Formula; Space group; System; Functional; Remark; Result; measured
GeSi; P4322; -; HSEsol; -; theoretical Eg (direct) 0.902 eV; -
GeO8Sn3; P-4m2; +2% biaxial strain in the (110) plane; GW (G₀W₀@r2SCAN); -; theoretical Eg (direct) 3.321 eV; -
GeSi4Sn; I-4m2; -0.75% biaxial strain in the (001) plane; MS2; -; theoretical Eg (direct) 0.710 eV; -
theta-aluminum oxide; C2/m; -; evGW0@r2SCAN; -; theoretical Eg (direct) 8.150 eV; Al2O3 (α, R-3c): band gap = 8.8 eV (direct)
Li2Be2PBi; P4mm; -; HSEsol; -; "theoretical Eg (direct) 1.129 eV; harmonic average of the effective mass of holes over crystal directions 0.231 m_e"; -
Mg2SeTe; R3m; -; PBEsol0; -; theoretical Eg (direct) 3.168 eV; -
platinum nickel oxide PtNiO4; P2/m; -; rVV10; -; theoretical Eg (direct) 0.473 eV; -
magnesium zinc oxide MgZn3O4; P3m1; +2.25% uniaxial strain along [0001], other dimensions held; mBJ; -; theoretical Eg (direct) 2.945 eV; MgZn3O4 (alloy, P63mc): band gap = 3.83 eV (film, optical absorption)
H2HfTe; R-3m; -; SCAN+rVV10; doubtful: the gap is so narrow that the bands may be crossed or inverted; theoretical Eg (direct) 0.581 eV; -
yttrium copper sulfide Y3CuS6; P-1; -; HSE06; -; theoretical Eg (direct) 0.885 eV; -
magnesium metagermanate ilmenite; -; -; LDA; -; theoretical Eg (direct) 3.849 eV; MgGeO3 (Pbca): optical gap = 5.68 eV (polycrystal, 295 K, diffuse reflectance)
β-tellurium trioxide; -; -; M06-SX; -; theoretical Eg (direct) 3.424 eV; -